Compound & Symmetry & Method & Remark & Volume per atom [A^3/atom] & experimental value \\
\hline
Ti2SiO6 & C2 & rigid-ion Morse (force field) & - & 16.6 & - \\
NbTaHfC₃ & Imm2, No. 44 & GGA-PBEsol & - & 11.4 & - \\
Cd₃TeSe₂ & Cmc2₁, No. 36 & r²SCAN & - & 30.9 & - \\
InGa₃N₄ & Pmc2₁, No. 26 & GFN1-xTB (tight binding) & - & 13.9 & - \\
Cu & Fm-3m & EAM (force field) & - & 11.8 & volume = 11.81 Å³/atom (diffraction) \\
orthorhombic palladium monosilicide & - & SevenNet-0 (machine-learned potential) & doubtful: it relaxed to a cell whose proportions differ from the given one's by over 8% & 14.8 & volume = 14.65 Å³/atom (diffraction) \\
BaSrTi₂O₆ (BST50) & Fm3̄m, No. 225 & WC & - & 12.2 & - \\
AlGaInP₃ & P3m1, No. 156 & MACE-MPA-0 (machine-learned potential) & - & 22.7 & - \\
Ni₂Pd & Immm, No. 71 & GGA-PBE & - & 12.5 & - \\
TiZrN₂Cl₂ & Pmm2, No. 25 & LDA & - & 17.1 & - \\
BiNbLi₂O₆ & R3, No. 146 & r²SCAN+rVV10 & - & 11.6 & - \\
Sc2InN3 & P4/mmm & r²SCAN+rVV10 & - & 11.7 & - \\